Calculated properties

[DFT (PBE)] intermetallic FeNi2 (I4/mmm, No. 139): DOS within ~0.2 eV of E_F = 0.808 states/eV per atom, avg. Fermi velocity v_F = 3.672 10⁵ m/s, spin polarisation of the electronic states near the Fermi level = -52.04 %, maximum atom-resolved spin moment = 2.556 Bohr magnetons
[r²SCAN+rVV10] W4Se3Te5 (P3m1) (remark: doubtful: it includes the strain energy of another functional's geometry): E_f = -0.24 eV per atom
[DFT (PBE)] beta-silicon nitride, -1.5% biaxial strain parallel to (0001): volume per atom = 10.4 Å^3/atom; vs lab value: unstrained Si3N4 (P63/m): volume 10.39 Å³/atom (200 K, diffraction)
[DFT (PBEsol)] GdRu2Ge2 (gadolinium ruthenium germanide) (I4/mmm, No. 139), using the GdRu2Si2 cell parameters: mean nearest-neighbour (NN) spacing = 2.538 angstrom, ⟨d⟩ from the Ge site to its 5 NNs = 2.392 angstrom
[MACE-MPA-0 (machine-learned potential)] AlLuTa2O8 (P2): bulk modulus B = 182 GPa
[PBE+D3(BJ)] ZrSeTe (P-6m2), +2% uniaxial strain along [11-20] (remark: doubtful): DOS within ~0.2 eV of E_F = 0.393 states/eV per atom
[DFT-LDA] InSe (indium monoselenide), two-dimensional crystal, biaxially strained in plane by +1%: strain energy = 1.158 meV/atom, mean in-plane stress (σ_xx + σ_yy)/2 (negative in compression) = 0.349 N/m
[DFT (PBEsol)] ScLuAl2O6 (scandium lutetium aluminum oxide) (I-42m, No. 121): E_f = -3.27 eV per atom